Computed values

Lu2Fe3Si5 (Ibam) by DFT (PBE) → frequency of the lowest Γ-point optical mode (negative values denote imaginary frequencies) 68.55 cm⁻¹
face-centered cubic Al by DFT (r2SCAN) → DOS near EF (about ±0.2 eV) 0.356 states/eV per atom, mean Fermi velocity ⟨vF⟩ 15.29 10⁵ m/s, ħω_p (directional average) 12.34 eV, directionally averaged resistivity–mean free path product 5.377 10⁻¹⁶ Ω m² [measured: plasma energy 15.2 eV (from fit of measured dielectric function to free-electron model, optical), product of resistivity and mean free path 7.6 10⁻¹⁶ Ω m² (single crystal, by Fuchs' model, residual resistivity against thickness)]
Mo2W2Se5Te3 (P3m1), -2% [11-20] uniaxial strain by rev-vdW-DF2 (remark: doubtful: the gap is so narrow that the bands may be inverted) → electron effective mass 0.68 mₑ
niobium titanium silicide NbTi2Si6 (C222), -1.5% [010] uniaxial strain by DFT (PBEsol) → DOS near EF (about ±0.2 eV) 0.305 states/eV per atom
ZrTe2, sheet by DFT (PBE) → cell parameter a 3.958 Å, ⟨dNN⟩ 2.911 Å, vertical height h between the lowest and highest atoms 3.607 Å, shortest Te–X distance (X in the first shell) 2.911 Å, maximum distance from Te to its first-shell neighbors 2.911 Å
ScGaAl2N4 (Pm), +0.8% biaxial strain in the (001) plane by DFT (PBE) → direction-averaged hole mass mh (harmonic mean) 3.549 mₑ, E_strained − E_unstrained 1.335 meV per atom, average of the two in-plane principal stresses (tension taken as positive) 2.348 GPa
YGa3 (Pm-3m) by DFT (LDA) (remark: doubtful) → mean Fermi velocity ⟨vF⟩ 7.578 10⁵ m/s
Ni3SeO6 (R3) by DFT (PBEsol) (remark: not the ground state) → C44 77.30 GPa, largest local magnetic moment (spin contribution) 1.540 μ_B, Poisson's ratio from the Hill-averaged bulk and shear moduli 0.316, longitudinal sound velocity vl (polycrystalline) 7.056 km s⁻¹, polycrystalline shear wave velocity 3.660 km s⁻¹, Debye characteristic temperature from elastic data 574.2 K
InBN2 (P-4m2), +1.5% uniaxial strain along [110] by DFT (PBE) → frequency of the lowest Γ-point optical mode (negative values denote imaginary frequencies) 239.0 cm⁻¹
BiAg2PO6 (R3), +1.2% [0001] uniaxial strain by DFT (LDA) → cell parameter a 5.237 Å, c 15.28 Å, crystal density 7.573 g cm⁻³, ⟨dNN⟩ 1.868 Å, shortest Ag–X distance (X in the first shell) 2.228 Å, maximum distance from Ag to its first-shell neighbors 2.429 Å
Ag2ClF (P4/mmm) by r²SCAN+rVV10 → direction-averaged hole mass mh (harmonic mean) 0.614 mₑ
Na2TaNbO6 (P4/mmm) by DFT (PBE) (remark: doubtful: it includes the strain energy of another functional's geometry) → E_f -2.55 eV per atom
intermetallic Co3Pd (C2/m), FM ordering by DFT (PBEsol) → volume per atom 11.6 A^3/atom
intermetallic BaAl2 (Fd-3m) by DFT (r2SCAN) → volume per atom 25.6 A^3/atom
barium lead tin oxide BaPbSn2O6 (Amm2) by DFT (PBE) → volume per atom 14.4 A^3/atom
In2CdSe2Te2 (C2), +1.5% [100] uniaxial strain by DFT (PBE) → volume per atom 33.8 A^3/atom